{"compound": "trigonal VMoS3Se", "space_group": "P3m1, No. 156", "system": "substitutional P impurity at the Se site (P(Se)), 1 in 4", "method": "PBE+D3(BJ)", "lattice constant a [Å]": 3.178, "lattice constant c [Å]": 11.74, "mean distance from the doped site to its 3 nearest neighbours [Å]": 2.417, "change in volume per atom [%]": -1.637}
{"compound": "AlAs (aluminum arsenide)", "system": "(110) surface slab, about 14 Å thick", "method": "GGA-PBE", "electron affinity [eV]": 4.51}
{"compound": "t-hafnium oxide", "system": "(100) facet, 14.1 Å film", "method": "r²SCAN", "electron affinity [eV]": 1.64, "expt.": "HfO2 (phase not stated): electron affinity = 2.7 eV"}
{"compound": "GaAlN2", "space_group": "R3m", "system": "P substituting for N (next to 1 Al and 3 Ga), 1 in 14", "method": "GGA-PBE", "lattice constant a [Å]": 3.212, "lattice constant c [Å]": 15.77, "mean distance from the doped site to its 4 nearest neighbours [Å]": 2.223, "change in volume per atom [%]": 4.778}
{"compound": "hexagonal InTe (indium monotelluride)", "space_group": "P6_3/mmc, No. 194", "method": "GGA-PBE", "volume [Å³/atom]": 31.1, "expt.": "InTe (Fm-3m): volume = 29.22 Å³/atom (diffraction)"}
{"compound": "trigonal Y2CH2", "space_group": "P-3m1, No. 164", "system": "substitutional B impurity at the C site (B(C)), 1 in 6", "method": "GGA-PBE", "density of states within about 0.4 eV of the Fermi level [states/eV per atom]": 0.321}
{"compound": "trigonal InBNP", "space_group": "P3m1, No. 156", "method": "r²SCAN", "volume [Å³/atom]": 13.9}
{"compound": "cubic WSBr", "space_group": "F-43m, No. 216", "system": "(001) facet, 15.1 Å film", "method": "PET-OMat-S (machine-learned potential)", "surface energy [J/m2]": 0.20}
{"compound": "tetragonal AlCoRu", "space_group": "I4mm, No. 107", "system": "(100) facet, 7.1 Å film", "method": "GGA-PBEsol", "surface energy [J/m2]": 2.81}
{"compound": "orthorhombic NiTiGe2", "space_group": "Pmn2_1, No. 31", "system": "(100) facet, 7.7 Å film", "method": "GGA-PBEsol", "surface energy [J/m2]": 1.31}
{"compound": "trigonal Cd4Se3Te", "space_group": "P3m1, No. 156", "method": "GGA-PBE", "lattice constant a [Å]": 4.460, "lattice constant c [Å]": 14.57}
{"compound": "monoclinic AlSc3N4", "space_group": "C2/m, No. 12", "system": "neutral vacancy on the N sublattice (V(N)) (next to 2 Al and 4 Sc), 48-atom cell", "method": "GGA-PBEsol", "calculated widest gap near the Fermi level [eV]": 0.443, "calculated gap between filled and empty levels [eV]": 0.000}
{"compound": "InBi2SbS2Te4", "system": "neutral Bi-on-Te antisite (Bi(Te)) (site 4 of 4) in a sheet, 20-atom cell", "method": "r²SCAN", "net spin moment of the cell [μB]": 1, "largest spin moment on one atom [μB]": 0.240}
{"compound": "CsTlClI", "space_group": "P4mm", "system": "(110) surface, 7.0 Å film", "method": "GGA-PBE", "electron affinity [eV]": 1.69}
{"compound": "TiSi3C4", "space_group": "P3m1", "system": "(11-20) surface, 4.7 Å film", "method": "HSE", "remark": "doubtful: the step to a band edge, which was taken from another method's bands, may not hold here", "electron affinity [eV]": 4.63}
{"compound": "ZrBr3", "space_group": "P63/mcm", "system": "neutral Zr vacancy, 24-atom cell, Zr-rich", "method": "SevenNet-l3i5 (machine-learned potential)", "remark": "doubtful: it includes the strain energy of another functional's geometry", "defect formation energy [eV]": 1.26}
{"compound": "trigonal Al6Cu2Ru", "space_group": "P-3m1, No. 164", "system": "neutral vacancy on the Cu sublattice (V(Cu)), 36-atom cell", "method": "GGA-PBEsol", "density of states within about 0.4 eV of the Fermi level [states/eV per atom]": 0.362}
{"compound": "Ti2CGe MAX phase", "space_group": "P63/mmc", "system": "Al substituting for Ge, 12.5% Al", "method": "r²SCAN", "density of states within about 0.4 eV of the Fermi level [states/eV per atom]": 0.384}
{"compound": "orthorhombic ZnGeN2", "space_group": "Pna21", "system": "(100) surface, 10.9 Å film", "method": "HSE06@PBE", "calculated band gap [eV]": 2.40, "expt.": "bulk ZnGeN2 (Pna21): band gap = 3.4 eV (direct)"}
{"compound": "rhombohedral NiCoSi4", "space_group": "R-3m, No. 166", "system": "neutral Si-on-Ni antisite (Si(Ni)), 24-atom cell, from the pure elements", "method": "r²SCAN", "defect formation energy [eV]": 3.48}
{"compound": "Ge3N4", "space_group": "I-43d", "system": "neutral F interstitial, 28-atom cell, Ge-rich", "method": "RPBE", "remark": "doubtful: it includes the strain energy of another functional's geometry", "defect formation energy [eV]": 1.66}
{"compound": "monoclinic Pt3TiSi4", "space_group": "Pm, No. 6", "system": "substitutional Ga impurity at the Si site (Ga(Si)) (site 2 of 4), 1 in 16", "method": "r²SCAN", "density of states within about 0.4 eV of the Fermi level [states/eV per atom]": 0.429}
{"compound": "SnPbGe2", "space_group": "R3m", "method": "PET-OMAD-S (machine-learned potential)", "energy of formation [eV/atom]": 0.16}
{"compound": "hexagonal Sr2H3NO6", "space_group": "P-62m, No. 189", "method": "GGA-PBEsol", "mean electronic relative permittivity": 2.923, "long-wavelength refractive index (mean over directions)": 1.710, "birefringence (extraordinary less ordinary index)": -0.087}